Computed values

Ga2C (P63/mmc); optB88-vdW; volume: 14.5 Å^3/atom
Ga₂Al₃As₅ (R3m, #160); PBEsol; volume: 22.8 Å^3/atom
BaCaSe2 (P63/mmc); HSE06; volume: 30.8 Å^3/atom
Ta₄Mo₃ (P6/mmm, #191); SCAN+rVV10; volume: 17.1 Å^3/atom
AlB₂N₃ (P6₃mc, #186), -0.5% (0001) biaxial strain; PET-OMat-S (machine-learned potential); volume: 7.4 Å^3/atom
MnIn (P6/mmm, #191); PBEsol; volume: 18.9 Å^3/atom
RbNaTe (P4/nmm, #129); HSE06; volume: 37.6 Å^3/atom
BaTi₂O₅ (C2, #5); MACE-MPA-0 (machine-learned potential); volume: 13.2 Å^3/atom [observed: volume 12.70 Å³/atom (293 K, diffraction)]